| Compound | Space group | Case | Theory | Shear modulus [GPa] | Young's modulus [GPa] | measured |
|---|---|---|---|---|---|---|
| tetragonal VW₄GaB₂ | I4/mcm, no. 140 | - | r²SCAN | 171 | 431 | - |
| trigonal NaU₂Br₆ | P-3, no. 147 | - | r2SCAN+rVV10 | 16 | 42 | - |
| hexagonal KZnBi | P6₃/mmc, no. 194 | - | r²SCAN | 16 | 40 | - |
| orthorhombic LaGdC₄ | Cmmm, no. 65 | - | r²SCAN | 39 | 105 | - |
| tetragonal Ba₂Sc₂O₅ | P4/nmm, no. 129 | - | r²SCAN | 46.8 | 119 | - |
| monoclinic BiCdS₂Br | C2/m, no. 12 | - | r²SCAN | 20 | 52 | - |
| tetragonal Mo₅CoB₄ | P4/m, no. 83 | - | PBE | 164 | 416 | - |
| rhombohedral CdCN₂ | R-3m, no. 166 | - | r2SCAN+rVV10 | 21 | 59 | - |
| tetragonal SrFe₂Si₂ | I4/mmm, no. 139 | spin-paired calculation | r²SCAN | 66 | 152 | - |
| hexagonal Ni₆Sn₂Ge | P-62m, no. 189 | spin-paired calculation | r²SCAN | 37 | 103 | - |
| tetragonal Ti₂CN | I4₁/amd, no. 141 | - | r²SCAN | 213 | 510 | Ti2CN (alloy, Fm-3m): Young's modulus = 430 GPa (sound velocity) |
| hexagonal MgCoNi₂B₂ | P6₂22, no. 180 | - | r²SCAN | 105 | 270 | - |
| tetragonal Na₃SbS₄ | - | - | PBE | 7.1 | 19 | - |
| orthorhombic BaCu₂P₄ | Fddd, no. 70 | - | r²SCAN | 46 | 115 | - |
| La2Y4Se9S2 | Pm | no spin | r²SCAN | 36 | 92 | - |
| hexagonal ThAu₂ | P6/mmm, no. 191 | - | r2SCAN+rVV10 | 39 | 105 | - |
| Eu2I3Br | P21/m | - | r2SCAN+rVV10 | 13 | 34 | - |
| cubic PtIn | P2₁3, no. 198 | - | PBE | 29.2 | 82 | - |
| tetragonal Tl₂CdGeTe₄ | I-42m, no. 121 | - | r²SCAN | 11 | 29 | - |
| rhombohedral CsAg₃Tl₂P₂ | R-3m, no. 166 | - | r2SCAN+rVV10 | 6 | 16 | - |
| monoclinic LaCuSe₂ | P2₁/c, no. 14 | - | r²SCAN | 33 | 85 | - |
| LiLa2AuO6 | P21/c | - | r²SCAN | 53 | 136 | - |
| tetragonal KIr₂Sb₂ | I4/mmm, no. 139 | spin-paired calculation | r²SCAN | 27 | 68 | - |
| orthorhombic K₂CdPb | Cmcm, no. 63 | - | r2SCAN+rVV10 | 9 | 22 | - |